At the PBE+D3 level, TmAu3 (Pmmn) shows a volume per atom of 18.8 Å³ per atom. In the lab, it shows a volume of 18.83 Å³/atom (diffraction).
At the LAK level, rock-salt LiBr (Fm-3m) shows a volume per atom of 21.0 Å³ per atom. Experimentally, it has a volume of 20.81 Å³/atom (diffraction).
At the BLYP level, Fe2BP3O12 (P63/m) shows a volume per atom of 12.4 Å³ per atom. Measurements on it find a volume of 11.52 Å³/atom (293 K, diffraction).
At the r²SCAN+D4 level, c-BP shows a volume per atom of 11.6 Å³ per atom. In the lab, BP (F-43m) shows a volume of 11.68 Å³/atom (diffraction).
According to rev-vdW-DF2, rock-salt AgF (Fm-3m) has a volume per atom of 15.2 Å³ per atom. When it is measured, the volume is 14.89 Å³/atom (diffraction).
At the vdW-DF2 level, ZrSi2 (Cmcm) shows a volume per atom of 18.1 Å³ per atom. Experiment gives it a volume of 16.71 Å³/atom (diffraction).
At the PBE0 level, KI (Fm-3m) shows a volume per atom of 45.6 Å³ per atom. In the lab, it shows a volume of 43.78 Å³/atom (diffraction).
According to PBE+D3, Ti2SnC MAX phase (P63/mmc) has a volume per atom of 14.5 Å³ per atom.
At the BEEF-vdW level, parawollastonite-type CdSiO3 shows a volume per atom of 13.3 Å³ per atom. Measurements on it find a volume of 12.62 Å³/atom (293 K, diffraction).
At the optB86b-vdW level, B6P (R-3m) shows a volume per atom of 8.8 Å³ per atom.
At the PET-OMat (a learned potential that was trained on PBE), at its own relaxed structure and not DFT's level, CsCl-type TlBr (Pm-3m) shows a volume per atom of 33.2 Å³ per atom. Experiment gives TlBr (Pm-3m) a volume of 31.52 Å³/atom (diffraction).
At the r²SCAN+D3 level, monoclinic perovskite BiMnO3 (C2/c) shows a volume per atom of 12.0 Å³ per atom.
At the optB88-vdW level, B2 PdAl shows a volume per atom of 14.5 Å³ per atom.
According to rev-vdW-DF2, β-UO3 (P21) has a volume per atom of 15.3 Å³ per atom. Experimentally, UO3 (Pm-3m) has a volume of 18.06 Å³/atom (diffraction).
At the LAK level, zircon-type YVO4 shows a volume per atom of 13.6 Å³ per atom. As measured, it has a volume of 13.28 Å³/atom (diffraction).
According to PBE0, perovskite RbCoF3 has a volume per atom of 14.2 Å³ per atom.
According to PET-OMat (a learned potential that was trained on PBE), at its own relaxed structure and not DFT's, C40 VSi2 has a volume per atom of 12.8 Å³ per atom. In the lab, it shows a volume of 12.82 Å³/atom (diffraction).
According to rev-vdW-DF2, aragonite-type BaCO3 has a volume per atom of 15.1 Å³ per atom. When BaCO3 (Pnma) is measured, the volume is 15.23 Å³/atom (diffraction).
At the MACE-MPA-0 (a learned potential that was trained on PBE), at its own relaxed structure and not DFT's level, full-Heusler Fe2MnSi shows a volume per atom of 10.8 Å³ per atom. In experiments on it, the volume is 10.92 Å³/atom (diffraction).
According to vdW-DF2, greenockite (CdS) has a volume per atom of 27.9 Å³ per atom. Measurements on it find a volume of 25.12 Å³/atom (diffraction).
According to BLYP, CsSc(SeO3)2 (Pnma) (remark: it relaxed far from the starting structure) has a volume per atom of 19.4 Å³ per atom. Experimentally, CsSc(SeO3)2 (Pnma) has a volume of 17.12 Å³/atom (298 K, diffraction).
According to HSE06, Ir3Ge7-type Mo3Sb7 has a volume per atom of 21.7 Å³ per atom.
At the optB86b-vdW level, monoclinic ZrO2 shows a volume per atom of 11.8 Å³ per atom. Measurements on ZrO2 (P21/c) find a volume of 11.88 Å³/atom (diffraction).
At the HSEsol level, In4Se3 (Pnnm) shows a volume per atom of 27.2 Å³ per atom.
According to RPBE, C15 ScNi2 has a volume per atom of 14.2 Å³ per atom. As measured, it has a volume of 13.84 Å³/atom (diffraction).
At the revTPSS level, ThOSe (P4/nmm) shows a volume per atom of 19.0 Å³ per atom. Experimentally, ThOSe (P4/nmm) has a volume of 19.10 Å³/atom (diffraction).
According to revPBE+D3, Ba2ZnSi2O7 (C2/c) has a volume per atom of 15.0 Å³ per atom. Experimentally, it has a volume of 14.81 Å³/atom (293 K, diffraction).
According to PBE, cubic NaClO3 has a volume per atom of 15.1 Å³ per atom. Experiment gives NaClO3 (P213) a volume of 14.24 Å³/atom (diffraction).
According to r²SCAN+rVV10, monoclinic ZnWO4 has a volume per atom of 10.8 Å³ per atom. Measurements on it find a volume of 11.03 Å³/atom (diffraction).
According to r²SCAN+rVV10, Tl4Nb2S11 (P-1) has a volume per atom of 25.4 Å³ per atom. Experiment gives it a volume of 25.44 Å³/atom (diffraction).
According to vdW-DF2, theta-Fe4Al13 has a volume per atom of 14.9 Å³ per atom.
At the BEEF-vdW level, Ta3N5 (Cmcm) shows a volume per atom of 13.0 Å³ per atom. Experimentally, it has a volume of 12.82 Å³/atom (diffraction).